Task: estimate the HSE06 result for CuF3 (space group R-3c).
Answer: mean altermagnetic splitting in HSE06 0.030 eV

Task: estimate the r²SCAN+rVV10 result for tetragonal ordered HgSn₀.₅Si₀.₅As₂ (space group I4̄).
Answer: energy of formation 0.0 eV per atom

Task: estimate the r²SCAN+rVV10 result for triclinic IrWO₅ (iridium tungsten oxide) (space group P1̄) (remark: the magnetic order is undecided).
Answer: net moment 0.0 μB per atom

Task: estimate the PET-MAD, harmonic, on a structure that the potential relaxed and DFT didn't result for trigonal Rb-Ag-Sn-Bi compound RbAgSnBi₂ (space group P3̄m1).
Answer: lowest optical phonon at Γ (negative if imaginary) by a learned potential 3 cm⁻¹, highest phonon at Γ without the LO shift by a learned potential 159 cm⁻¹, lowest phonon among the waves that double the cell (negative if imaginary) by a learned potential -20 cm⁻¹, most imaginary phonon (negative, or 0 if there is none) by a learned potential -20 cm⁻¹ and top of the phonon spectrum by a learned potential 172 cm⁻¹

Q: What does r²SCAN+DMFT at 600 K with a fixed double counting give for hexagonal Ta-Co-Ru compound TaCo₃Ru₄ (space group P6̄m2) (double counting: fixed, bands: r2scan, kelvin: 600)?
A: The magnetic ions' share of the states at the poorer edge of the gap by DMFT, taken as 0 if there is no gap or a wide band sets it is 0.00 %.

Q: What does HSE06 give for RbCl4F5 (space group I4/m)?
A: The calculated least direct gap is 4.21 eV.

Task: estimate the r2SCAN result for triclinic Zr₂GeO₂ (space group P1̄).
Answer: density 6.37 g/cm³, energy above competing phases 77 meV/atom, cohesive energy 6.71 eV/atom and states at Fermi level 0.17 per eV per atom

Task: estimate the r2SCAN result for rhombohedral VTcO₃ (vanadium technetium oxide) (space group R3c).
Answer: energy of formation -2.1 eV per atom

Q: What does r²SCAN+rVV10 give for CoTi2Te5 (space group P-31m)?
A: The density is 6.75 g/cm³, the energy above competing phases is 35 meV/atom, the cohesive energy is 4.04 eV/atom and the states at Fermi level is 0.47 per eV per atom.

Task: estimate the r²SCAN+rVV10 result for Pt2Ga2Te5 (space group P3m1).
Answer: volume 27 Å³ per atom

Task: estimate the r²SCAN+rVV10 result for hexagonal Hf₆AlP₂ (hafnium aluminum phosphide) (space group P6̄).
Answer: net moment 0.0 μB per atom

Q: What does HSE06 give for rhombohedral Ni₆MnFe₂Si₃O₁₆ (space group R3m) (remark: the magnetic order is undecided)?
A: The largest atomic moment is 4.21 μB, the magnetisation is 0.73 T and the lead of parallel spins over the best other order is -67 meV per magnetic atom.

Task: estimate the r²SCAN+rVV10 result for the (101) surface of In2TeS2 (space group I41md) (remark: may be polar).
Answer: surface energy 0.6 J/m²

Task: estimate the r2SCAN result for monoclinic Mo₃BN₅ (space group Cm).
Answer: largest atomic moment 0.60 μB, magnetisation 0.03 T, size of the spin polarisation at Fermi level 53 % and lead of parallel spins over the best other order -11 meV per magnetic atom

Task: estimate the the RPA on a reaction (on r²SCAN's orbitals, with some energies from r²SCAN) result for orthorhombic NbSi (niobium silicide) (space group Cmcm) (remark: from its rivals).
Answer: energy given off on taking up N2 by the RPA 3.93 eV per molecule

Task: estimate the r2SCAN result for the monoclinic Ti-Pd-Au compound TiPdAu₃(2 0 1̄) surface (space group Cm).
Answer: surface energy 1.6 J/m²

Task: estimate the r2SCAN result for monoclinic BaTiAs₂ (barium titanium arsenide) (space group C2/c).
Answer: density 4.68 g/cm³, energy above competing phases 131 meV/atom, cohesive energy 4.19 eV/atom and states at Fermi level 0.05 per eV per atom

Q: What does r2SCAN give for the tetragonal NaBaTaReO₆(1 1 0) surface (space group P4/nmm)?
A: The surface energy is 1.3 J/m².

Q: What does r2SCAN give for Cr6CN3 (space group R3)?
A: The bulk modulus is 188 GPa.

Q: What does r2SCAN give for the (01-12) surface of V5CrGa3N3 (space group P3m1)?
A: The surface energy is 1.6 J/m².

Q: What does r2SCAN give for tetragonal Li-Hf-Cu compound Li₃Hf₂Cu₃ (space group P4/mmm)?
A: The energy of formation is 0.0 eV per atom.

Q: What does r²SCAN+rVV10 give for Ag4Se (space group P21/c)?
A: The energy of formation is -0.1 eV per atom.

Task: estimate the r²SCAN+U result for tetragonal RaLaV₂O₆ (radium lanthanum vanadium oxide) (space group P4/nmm).
Answer: energy of formation -3.0 eV per atom

Q: What does r2SCAN give for tetragonal Ti-Pt-Cu compound TiPtCu₂ (space group P4₂/mnm)?
A: The energy of formation is -0.5 eV per atom.

Q: What does r²SCAN+rVV10 give for orthorhombic YMgPTe (space group Pnma)?
A: The net moment is 0.0 μB per atom.

Q: What does r2SCAN give for Co2TiSi (space group Pnma)?
A: The energy of formation is -0.5 eV per atom.
As measured, Co2TiSi (Fm-3m) has a formation enthalpy of -245 kJ/mol, or -0.636 eV per atom (give or take 0.018, at 298 K, by direct synthesis calorimetry).

Q: What does HSE06 give for V4Mo3O19 (space group P21/m)?
A: The calculated band gap is 3.1 eV.

Q: What does r2SCAN give for the trigonal La-Co-Tl compound La₃Co₈Tl₂(0001) surface (space group P3̄m1)?
A: The surface energy is 0.6 J/m².

Q: What does r2SCAN give for MgSc2ZrO6 (space group Ibca)?
A: The volume is 12 Å³ per atom.

Task: estimate the r²SCAN+U result for CrRh3O6 (space group Pbca).
Answer: net moment 0.0 μB per atom

Task: estimate the r2SCAN result for Ti4C (space group P21/m).
Answer: energy of formation -0.4 eV per atom

Q: What does r²SCAN+rVV10 give for orthorhombic LiInSe₂ (LISe) (space group Pna2₁)?
A: The energy of formation is -1.0 eV per atom.